Computed values

LDA predicts that the (1 1 0) B2 iron rhodium surface (d$_{slab}$ = 4.2 Å) has a calculated electronic band gap of 0.0 eV. PBEsol predicts that the (1 0 0) AlGaInAs$_3$ surface in #44 (d$_{slab}$ = 4.1 Å) has an EA of 3.8 eV. AM05 predicts that Al$_3$Ga$_3$AsP$_5$ in #8 (remark: doubtful) has an average electron effective mass of 0.35 m0. rVV10 predicts that PbSnGe$_2$Se$_4$ in #6 has a m$_h$* (harmonic average over directions) of 0.421 m0, a Voigt–Reuss–Hill shear modulus of 15.38 GPa, a VRH-averaged elastic modulus E of 39.45 GPa, a highest Γ-point phonon frequency of the simulation cell of 206.0 cm^-1, an E$_{mix}$ (ref. SnGeSe$_2$ and PbGeSe$_2$, both Pmc21) of 2.378 meV/atom and a Poisson's ratio (Voigt–Reuss–Hill average) of 0.283. LDA gives VZrH$_4$ in #166 a density of states within about 0.4 eV of the Fermi energy of 0.524 states/eV per atom. PBE+D3(BJ) predicts that ZrHf$_2$S$_6$ in #12 has a wavenumber of the lowest-lying optical phonon at the Brillouin zone centre (negative if imaginary) of 55.79 cm^-1. r2SCAN predicts that a Ga dopant on an Al site (Ga$_{\mathrm{Al}}$) (site 6 of 7) in Al$_7$As$_4$Sb$_3$ in #160 (1/21 substitution) has a calculated widest band gap in the vicinity of the Fermi level of 0.780 eV and a calculated highest occupied to lowest unoccupied eigenvalue gap of 0.780 eV. Experimentally, Al7As4Sb3 (alloy, F-43m) has a band gap of 1.64 eV (film, photocurrent spectrum). LDA gives a 2D form of Zr$_3$S$_4$Se$_2$ in #12 (1-layer slab) a cleavage energy E$_{cl}$ of 0.3 J/m2.